Computed values

r²SCAN gives kappa-Al2O3 (-2% (001) biaxial strain) a lattice parameter a of 4.740 Å, a lattice parameter b of 8.145 Å, a unit-cell parameter c of 9.062 Å, a mass per unit volume of 3.872 g/cm3, a ⟨d_NN⟩ of 1.785 Å and a shortest center-to-vertex distance in the O coordination polyhedron of 1.727 Å. As measured, Al2O3 (Pna21) has a = 4.834, b = 8.31, c = 8.935 Å (diffraction, on the paper's own axes). As measured, unstrained Al2O3 (κ, Pna21) has a density of 3.72 g/cm³.

PBEsol gives ZrTaCu2 in P4mm (4 GPa) a lattice parameter a of 4.412 Å, a unit-cell parameter c of 9.403 Å, a mass per unit volume of 10.87 g/cm3, a ⟨d_NN⟩ of 2.668 Å, a shortest center-to-vertex distance in the Zr coordination polyhedron of 2.689 Å and a longest Zr bond length in the first coordination shell of 3.252 Å.